DFT results

* ordered Si0.1Ge0.9 (space group Imm2): PET-OMat-S (machine-learned potential) average volume per atom 23.5 Å3/atom
* ordered In0.2Ga0.8As0.5Sb0.5 (space group Cm), +2% biaxial strain in the (001) plane: DFT (PBEsol) average volume per atom 27.3 Å3/atom
* RuTeTi (space group F-43m), +3% biaxial strain in the (111) plane: DFT (PBEsol) average volume per atom 19.3 Å3/atom
* Ag2MgS4Si (space group Aem2): DFT (PBEsol) average volume per atom 21.1 Å3/atom
* NbS4Te4W3 (space group Pm), +2.4% biaxial strain in the (010) plane: r2SCAN+D3(BJ) average volume per atom 23.3 Å3/atom
* TiPtTe4 (space group P2/m), at 4 GPa: PBE+D3(BJ) average volume per atom 23.7 Å3/atom
* NbO2 (space group I41/amd): MACE-MPA-0 (machine-learned potential) average volume per atom 12.8 Å3/atom; vs lab value: NbO2 (I41/a): volume = 11.59 Å³/atom (diffraction)
* Bi2GeSe2Te2 (space group Pmm2): PET-OMAD-S (machine-learned potential) average volume per atom 30.5 Å3/atom
* ordered Na0.75Li0.25Cl (space group P-43m): MS2 average volume per atom 26.6 Å3/atom
* γ-TiH (space group P42/mmc), at 10 GPa: PET-OMat-S (machine-learned potential) average volume per atom 9.3 Å3/atom
* YGa2AlAs4 (space group Pm): DFT (PBEsol) average volume per atom 25.3 Å3/atom
* O2SnZn (space group P4mm): r2SCAN+rVV10 average volume per atom 16.7 Å3/atom
* ordered ZrGe0.5Si0.5O4 (space group I-4): PET-OMat-S+D3(BJ) (machine-learned potential) average volume per atom 10.2 Å3/atom
* K2AgInCl6 (space group Fm-3m): PET-OMAD-S (machine-learned potential) average volume per atom 27.0 Å3/atom
* Ge2Pd3PtSi2 (space group Pm), -0.5% uniaxial strain along [100]: SevenNet-0 (machine-learned potential) average volume per atom 15.9 Å3/atom
* In5Sn7 (space group I4mm): PET-MAD-S 1.6 (machine-learned potential) average volume per atom 29.5 Å3/atom
* S3Se3TiZr2 (space group P3m1): MACE-MPA-0+D3(BJ) (machine-learned potential) average volume per atom 22.1 Å3/atom
* GaInO3 (space group R-3), -0.8% uniaxial strain along [0001]: DFT (PBEsol) average volume per atom 11.1 Å3/atom; vs lab value: unstrained GaInO3 (P63/mmc): volume = 11.42 Å³/atom (diffraction)
* InGaAlN3 (space group P3m1), +2.4% uniaxial strain along [0001]: DFT (PBEsol) average volume per atom 12.5 Å3/atom
* HfO5W (space group Cm), +0.5% biaxial strain in the (100) plane: DFT (PBEsol) average volume per atom 14.2 Å3/atom
* Fe (space group I4/mmm): MEAM (force field) (remark: doubtful) average volume per atom 11.8 Å3/atom; vs lab value: Fe (Im-3m): volume = 11.78 Å³/atom (298 K, diffraction)
* Mn2AlP2 (space group Cmmm): DFT (PBE) average volume per atom 15.9 Å3/atom
* Cd5S3Se2 (space group I-4m2): DFT-LDA average volume per atom 25.6 Å3/atom
* O3PbTi (space group Pm-3m), at 20 GPa: DFT (PBE) average volume per atom 11.4 Å3/atom; vs lab value: O3PbTi (P4mm) at ambient pressure: volume = 12.66 Å³/atom (90 K, diffraction)